Simulation summary

crystal  symmetry  case  theory  result  measured
FeB-type TiSi  -  -  PBE  lattice constant a 6.535 Å; lattice constant b 3.647 Å; lattice constant c 5.006 Å; density 4.229 g/cm³; mean distance to the nearest neighbour 2.487 Å; shortest distance from Si to its first shell of neighbours 2.406 Å  a = 6.55, b = 3.64, c = 4.99 Å (published cell of synthetic TiSi, on the paper's own axes), density 4.24 g/cm³ (orthorhombic)
Zr2Sb2TeSe  P21/m, #11  at 3 GPa  r2SCAN  lattice constant a 8.525 Å; lattice constant b 3.984 Å; lattice constant c 8.252 Å; density 7.496 g/cm³; mean distance to the nearest neighbour 2.916 Å; mean distance from the Zr site to its 9 nearest neighbours 3.031 Å  -
HfPtSe4  P2/m, #10  at 2 GPa  PBE+D3(BJ)  lattice constant a 5.715 Å; lattice constant b 3.722 Å; lattice constant c 6.025 Å; density 8.944 g/cm³; mean distance to the nearest neighbour 2.569 Å; shortest distance from Pt to its first shell of neighbours 2.536 Å  -
IrPtNi2Si4  Pm, #6  -  r2SCAN  lattice constant a 5.288 Å; lattice constant b 3.481 Å; lattice constant c 5.834 Å; density 9.541 g/cm³; mean distance to the nearest neighbour 2.349 Å; β of the conventional cell 90.28 °  -
AlB3N4  P-6m2, #187  -  PBE+D3(BJ)  lattice constant a 2.706 Å; lattice constant c 13.03 Å; density 2.320 g/cm³; mean distance to the nearest neighbour 1.563 Å  -
CdHgPBr  Pmm2, #25  +0.5% uniaxial strain along [010]  PBEsol  lattice constant a 4.434 Å; lattice constant b 4.477 Å; lattice constant c 5.886 Å; density 6.025 g/cm³; mean distance to the nearest neighbour 2.535 Å; shortest distance from Br to its first shell of neighbours 2.787 Å  -
CaLaAlO4  I4mm  +1% biaxial strain in the (110) plane  PBE  lattice constant a 3.742 Å; lattice constant c 12.49 Å; density 5.125 g/cm³; mean distance to the nearest neighbour 2.081 Å; shortest distance from O to its first shell of neighbours 1.878 Å; longest distance from O to its first shell of neighbours 2.352 Å  -
BaCo2HfO6  R-3c, #167  -  PBE+U  lattice constant a 5.572 Å; lattice constant c 35.30 Å  -
HfSnSeS3  -  ultrathin sheet, +1.6% uniaxial strain in its plane, at right angles to a shortest lattice vector  PBE  lattice constant a 7.371 Å; lattice constant b 13.26 Å; mean distance to the nearest neighbour 2.582 Å; height between the outermost atoms 3.249 Å; shortest distance from Sn to its first shell of neighbours 2.580 Å; longest distance from Sn to its first shell of neighbours 2.681 Å  -
Pt4SiGe3  Pm  -3.6% biaxial strain in the (001) plane  PBE  lattice constant a 5.338 Å; lattice constant b 3.639 Å; lattice constant c 7.520 Å; density 11.76 g/cm³; mean distance to the nearest neighbour 2.454 Å; shortest distance from Si to its first shell of neighbours 2.379 Å  -
AuO2  Fmmm, #69  -1.5% biaxial strain in the (001) plane  r2SCAN+rVV10  lattice constant a 2.985 Å; lattice constant b 6.421 Å; lattice constant c 9.639 Å; density 8.232 g/cm³; mean distance to the nearest neighbour 1.952 Å; shortest distance from O to its first shell of neighbours 1.952 Å  -
Zr2CoAg  Amm2, #38  -1% biaxial strain in the (010) plane  PBE  lattice constant a 4.199 Å; lattice constant b 3.374 Å; lattice constant c 10.44 Å; density 7.838 g/cm³; mean distance to the nearest neighbour 2.639 Å; shortest distance from Ag to its first shell of neighbours 2.776 Å  -
Sr2Cu3InO7  Pmmm, #47  +2% uniaxial strain along [001]  PBE  lattice constant a 3.650 Å; lattice constant b 3.873 Å; lattice constant c 11.78 Å; density 5.910 g/cm³; mean distance to the nearest neighbour 2.056 Å; shortest distance from In to its first shell of neighbours 2.333 Å  -
K2GdCdSb2  Pmc21  -  PBE+U  lattice constant a 4.979 Å; lattice constant b 10.03 Å; lattice constant c 7.746 Å  -
LiYCo2F8  I422, #97  -  PBE+U  lattice constant a 5.248 Å; lattice constant c 10.43 Å  -
D022 TaAl3  I4/mmm, #139  +1% uniaxial strain along [110]  PBEsol  lattice constant a 3.846 Å; lattice constant c 8.487 Å; density 6.927 g/cm³; mean distance to the nearest neighbour 2.705 Å; shortest distance from Al to its first shell of neighbours 2.705 Å; longest distance from Al to its first shell of neighbours 2.864 Å  unstrained TaAl3 (DO22, I4/mmm): a = 3.84, c = 8.56 Å; unstrained TaAl3 (I4/mmm): density 7.02 g/cm³ (298 K)
FeCoB2  I-4m2  -0.75% biaxial strain in the (001) plane  PBE  lattice constant a 2.921 Å; lattice constant c 14.76 Å; density 7.196 g/cm³; mean distance to the nearest neighbour 1.951 Å; shortest distance from B to its first shell of neighbours 1.794 Å; longest distance from B to its first shell of neighbours 1.794 Å  -
BaMoP2O8  C2/m, #12  +1.6% biaxial strain in the (001) plane  PBEsol  lattice constant a 8.504 Å; lattice constant b 5.352 Å; lattice constant c 7.619 Å; density 4.060 g/cm³; mean distance to the nearest neighbour 1.681 Å; shortest distance from O to its first shell of neighbours 1.518 Å  BaMoP2O8 (C2/m): a = 8.178, b = 5.278, c = 7.802 Å (2 K, high-resolution neutron powder diffraction, on the paper's own axes)
HfZr5Ti4Si6  Amm2, #38  -  PBE  lattice constant a 5.322 Å; lattice constant b 13.48 Å; lattice constant c 7.802 Å; density 5.904 g/cm³; mean distance to the nearest neighbour 2.700 Å; shortest distance from Si to its first shell of neighbours 2.708 Å  -
cubic perovskite YAlO3  -  at 20 GPa  PBEsol  lattice constant a 3.576 Å; density 5.949 g/cm³; mean distance to the nearest neighbour 1.936 Å; shortest distance from O to its first shell of neighbours 1.788 Å; longest distance from O to its first shell of neighbours 1.788 Å; change in volume -7.573 %  YAlO3 (Pnma) at ambient pressure: density 5.37 g/cm³ (298 K, Ce-activated)
HfMoN2  P-6m2  +0.5% biaxial strain in the (11-20) plane  PBEsol  lattice constant a 2.987 Å; lattice constant c 5.538 Å; density 11.79 g/cm³; mean distance to the nearest neighbour 2.181 Å; shortest distance from Hf to its first shell of neighbours 2.258 Å; longest distance from Hf to its first shell of neighbours 2.262 Å  -
SbCoS3  P4mm, #99  -  PBEsol  lattice constant a 4.178 Å; lattice constant c 5.324 Å; density 4.947 g/cm³; mean distance to the nearest neighbour 2.266 Å; shortest distance from Sb to its first shell of neighbours 2.674 Å; longest distance from Sb to its first shell of neighbours 2.674 Å  -
MnSiO3  R3c, #161  at 2.5 GPa  PBEsol  lattice constant a 4.941 Å; lattice constant c 12.17 Å; density 5.075 g/cm³; mean distance to the nearest neighbour 1.849 Å; mean distance from the Si site to its 6 nearest neighbours 1.799 Å  MnSiO3 (rhodonite, P-1) at ambient pressure: density 3.727 g/cm³
Ag2O3  Fdd2, #43  +0.8% uniaxial strain along [001]  PBE  lattice constant a 10.57 Å; lattice constant b 12.92 Å; lattice constant c 3.881 Å; density 6.612 g/cm³; mean distance to the nearest neighbour 2.002 Å; shortest distance from Ag to its first shell of neighbours 1.980 Å  Ag2O3 (Fdd2): a = 10.49, b = 12.869, c = 3.664 Å (diffraction, on the paper's own axes); unstrained Ag2O3 (Fdd2): density 7.084 g/cm³
ZrPCl  P3m1, #156  +1.6% biaxial strain in the (0001) plane  PBE+D3(BJ)  lattice constant a 3.720 Å; lattice constant c 5.878 Å; density 3.715 g/cm³; mean distance to the nearest neighbour 2.587 Å; shortest distance from Zr to its first shell of neighbours 2.515 Å; longest distance from Zr to its first shell of neighbours 2.731 Å  -
B3 TiC  -  -  r2SCAN  lattice constant a 4.723 Å; density 3.776 g/cm³; mean distance to the nearest neighbour 2.045 Å  TiC (cubic, Fm-3m): density 4.92 g/cm³ (theoretical)
Mg2Mn3AlSe8  R-3m, #166  +2% biaxial strain in the (11-20) plane  PBEsol  lattice constant a 7.641 Å; lattice constant c 18.93 Å; density 4.631 g/cm³; mean distance to the nearest neighbour 2.558 Å; shortest distance from Mn to its first shell of neighbours 2.552 Å; longest distance from Mn to its first shell of neighbours 2.585 Å  -
CaCo4O8  R-3m  -  PBE  lattice constant a 5.665 Å; lattice constant c 16.44 Å; density 4.402 g/cm³; mean distance to the nearest neighbour 1.936 Å  -
Cr2ZrTiN4  Pmm2, #25  +0.5% uniaxial strain along [010]  PBEsol  lattice constant a 3.047 Å; lattice constant b 4.293 Å; lattice constant c 5.865 Å; density 6.474 g/cm³; mean distance to the nearest neighbour 2.069 Å; shortest distance from N to its first shell of neighbours 2.027 Å  -
Sc4InGaN6  C2/m, #12  -4.5% biaxial strain in the (001) plane  PBE  lattice constant a 15.69 Å; lattice constant b 3.065 Å; lattice constant c 5.729 Å; density 5.662 g/cm³; mean distance to the nearest neighbour 2.133 Å; shortest distance from N to its first shell of neighbours 2.085 Å  -
SnGe2Si3N8  Pm, #6  +2.4% biaxial strain in the (001) plane  PBEsol  lattice constant a 8.082 Å; lattice constant b 3.121 Å; lattice constant c 7.915 Å; density 4.455 g/cm³; mean distance to the nearest neighbour 1.791 Å; shortest distance from Si to its first shell of neighbours 1.744 Å  -
Pt2SSe3  P3m1  -  PBE+D3(BJ)  lattice constant a 3.723 Å; lattice constant c 19.08 Å; density 9.557 g/cm³; mean distance to the nearest neighbour 2.489 Å  -